Ge$_{7}$C [C2/m, no. 12], +2.25% biaxial strain parallel to (001), zero out-of-plane strain by optB88-vdW => density of electronic states g(E) within roughly 0.4 eV on either side of the Fermi level 0.133 states/eV per atom
InNbP2I2 [P2/m], at 3 GPa by PBE+D3(BJ) => density of electronic states g(E) within roughly 0.2 eV on either side of the Fermi level 0.495 states/eV per atom
rock-salt scandium mononitride [Fm-3m, no. 225], biaxially strained by +1.5% in the (001) plane by DFT (PBE) => volume per atom 12 Å3/atom; vs lab value: unstrained ScN (Fm-3m): volume = 10.94 Å³/atom (diffraction)
MgCd2Mn3Te6 [P4/mmm], at 3 GPa by DFT (PBE) => magnetic moment 1.1 μ_B/atom